Benchmark for monoclinic BiMnO3 (C2/c)

### Highest zone-center phonon (calculated without LO-TO splitting)
| source | value | notes |
|---|---|---|
| PBE | 506 cm⁻¹ | calculated |
| PBE+U | 555 cm⁻¹ | calculated |
| r²SCAN+U, harmonic | 588 cm⁻¹ | calculated |
| PBEsol | 527 cm⁻¹ | calculated |
| vdW-DF3-opt2 | 523 cm⁻¹ | calculated |
| LAK | 575 cm⁻¹ | calculated |
| RPBE | 497 cm⁻¹ | calculated |
| r²SCAN+D3 | 557 cm⁻¹ | calculated |
| LDA | 554 cm⁻¹ | calculated |
| rev-vdW-DF2 | 520 cm⁻¹ | calculated |
| r2SCAN | 549 cm⁻¹ | calculated |
| optB86b-vdW | 523 cm⁻¹ | calculated |
| BEEF-vdW | 503 cm⁻¹ | calculated |
| r²SCAN+U | 588 cm⁻¹ | calculated |
| lab | 628 cm⁻¹ | monoclinic distorted perovskite, single crystal, 10 K, infrared reflectivity |

### Static dielectric constant
| source | value | notes |
|---|---|---|
| r²SCAN+U, with PBEsol+U's ε∞ | 41.5 | calculated |
| BLYP | 48.6 | calculated |
| r²SCAN+U and PBEsol+U | 41.5 | calculated |
| PBE+U | 42.3 | calculated |
| lab | 18.5 | monoclinic distorted perovskite, single crystal, 300 K, infrared reflectivity |
| lab | 30 | monoclinic perovskite, ceramic, dielectric spectroscopy with THz and IR spectra |

### Net moment
| source | value | notes |
|---|---|---|
| HSE06+D3 | 0.8 μB/atom | calculated |
| PBE | 0.8 μB/atom | calculated |
| optB86b-vdW | 0.8 μB/atom | calculated |
| vdW-DF2 | 0.8 μB/atom | calculated |
| r²SCAN+D3 | 0.8 μB/atom | calculated |
| r²SCAN+U+rVV10 | 0.8 μB/atom | calculated |
| RPBE | 0.8 μB/atom | calculated |
| MS2 | 0.8 μB/atom | calculated |
| PBE+U | 0.8 μB/atom | calculated |
| r²SCAN+rVV10 | 0.8 μB/atom | calculated |
| PBEsol | 0.8 μB/atom | calculated |
| LAK | 0.8 μB/atom | calculated |
| r2SCAN | 0.8 μB/atom | calculated |
| HSE06 | 0.8 μB/atom | calculated |
| lab | 0.72 μB | saturation moment per atom, monoclinic distorted perovskite, ceramic, 5 K, magnetometry |
| lab | 0.784 μB | saturation moment per atom, monoclinic distorted perovskite, magnetization |
| lab | 0.78 μB/atom | at 5 K |

### Band gap
| source | value | notes |
|---|---|---|
| BEEF-vdW | 0.00 eV | calculated |
| PBEsol | 0.00 eV | calculated |
| HSE06 | 1.41 eV | calculated |
| r²SCAN+rVV10 | 0.00 eV | calculated |
| LDA | 0.11 eV | calculated |
| PBE | 0.00 eV | calculated |
| r²SCANh | 1.30 eV | calculated |
| r²SCAN+D3 | 0.00 eV | calculated |
| rVV10 | 0.00 eV | calculated |
| r2SCAN | 0.00 eV | calculated |
| PBE+D3 | 0.00 eV | calculated |
| vdW-DF2 | 0.00 eV | calculated |
| r²SCAN+U | 0.31 eV | calculated |
| HSE06+D3 | 1.95 eV | calculated |
| lab | 0.9 eV | monoclinic distorted perovskite, powder, soft X-ray emission and absorption |

### Curie temperature
| source | value | notes |
|---|---|---|
| r²SCAN+U fit to orders, Monte Carlo | 273 K | calculated |
| lab | 100 K | roughly, by magnetometry, on a single crystal |
| lab | 106 K | monoclinic C2/c |